1. NaBa2AlO4 [Cmc2_1]: r²SCAN density 4.80 g cm⁻³, E_compound − E_competing phases 47 meV/atom, cohesive energy (E_coh) 5.26 eV/atom
2. LiInO2 [I41/amd], (101) surface: r²SCAN γ_surf 0.9 J/m^2
3. Na3AlTe3 [Cmc2_1]: r²SCAN+rVV10 average volume per atom 32 Å^3/atom [experiment: Na3AlTe3 (P21/c): volume = 31.50 Å³/atom (diffraction)]
4. ScHf5Pd16Si7 [I4mm]: r²SCAN B0 190 GPa
5. famatinite In0.25Ga0.75As: r²SCAN+rVV10 average volume per atom 24 Å^3/atom
6. Ag16BiAl7B8Se32 [P1]: r²SCANh average volume per atom 22 Å^3/atom
7. YZrN2 [P4/nmm]: r²SCAN density 6.53 g cm⁻³, E_compound − E_competing phases 45 meV/atom, cohesive energy (E_coh) 6.78 eV/atom, total density of states (TDOS) at EF 0.23 per eV per atom
8. BaSrGaTaO6 [F-43m]: HSE06 calculated bandgap 5.5 eV
9. ZrGe (010) [Cmcm]: RPBE (remark: on (010), O next to Zr, H to Ge and Zr) DFT-RPBE H2O dissociation barrier starting from the gas-phase molecule 0.52 eV, activation barrier Ea for H2O(ads) dissociation calculated with the RPBE functional 0.90 eV, ETS for H2O dissociation in RPBE 0.52 eV, RPBE dissociative adsorption energy of H2O (adjacent fragments) -0.16 eV
10. NiAs-type BaO: r²SCAN, averaged at 300 K, over all directions mean hole effective mass mh* 1.22 m₀
11. TiNb2Co2NiSi3 (001) [Pnma], nonmagnetic calculation: r²SCAN WF 4.5 eV
12. LiSc2Te4 [Fd-3m]: r²SCAN+rVV10 average volume per atom 30 Å^3/atom